Computed values

Compound	Space group	System	lab value	Method	Remark	Result
Cr1 O6 Pd2	#12	ultrathin sheet, 1-layer	-	rVV10	-	magnetization M 0.22 μ_B/atom
Ag2BiSbO2S2	Imma	-	-	SevenNet-l3i5+D3(BJ) (machine-learned potential)	-	E$_{form}$ -0.70 eV/atom
MnIr2Al4	R-3m	(0001) surface, 13.4 Å film	-	DFT-PBEsol	-	magnetization M 0.45 μ_B/atom
S3 Se1 Sn1 Ta1	#156	P-for-S substitution (site 2 of 3), substitution level 1/12	-	r2SCAN+D3(BJ)-ATM	-	density of states within about 0.4 eV of the Fermi energy 0.373 states/eV per atom
monoclinic CeNbO$_{4}$	-	-	optical gap 3.25 eV (from a fit with excitons, not a Tauc plot, at room temperature, by diffuse reflectance, on a powder)	DFT-HSE06	doubtful	calculated bandgap energy 1.77 eV
B1 Mg3 N3 (0001) surface	#176	slab thickness = 11.2 Å	-	MVS	-	electron affinity (EA) 2.41 eV
Al3 Ga1 In2 Sb6	#25	neutral antisite Ga on the In sublattice, 48-atom supercell, referenced to the pure elements	-	PET-MAD-S 1.6+D3(BJ) (machine-learned potential)	-	defect formation energy -0.04 eV
ordered W$_{0.5}$Mo$_{0.5}$	#146	neutral vacant Mo site (12-fold site), supercell of 32 atoms	-	DFT-HSE06	-	density of states within about 0.4 eV of the Fermi energy 0.443 states/eV per atom
BaAuGa2	Cmcm	(001) surface, 7.2 Å film	-	WC	-	density of states within about 0.2 eV of the Fermi energy 0.534 states/eV per atom
As2 Ni1 Y2	#194	Er-for-Y substitution, substitution level 1/12	-	DFT-PBEsol	-	density of states within about 0.4 eV of the Fermi energy 0.460 states/eV per atom; spin polarisation near the Fermi level -29.83 %; total magnetization of the cell 2.648 Bohr magnetons; maximum site-projected spin moment 2.586 Bohr magnetons
Bi1 O5 Sr1 V1	#2	F-for-O substitution (site 3 of 5), substitution level 1/20	-	DFT-r2SCAN	-	total magnetization of the cell 1 Bohr magnetons; maximum site-projected spin moment 0.710 Bohr magnetons
BiSb3S6	P21/m	-	-	HSEsol	-	bulk modulus 32 GPa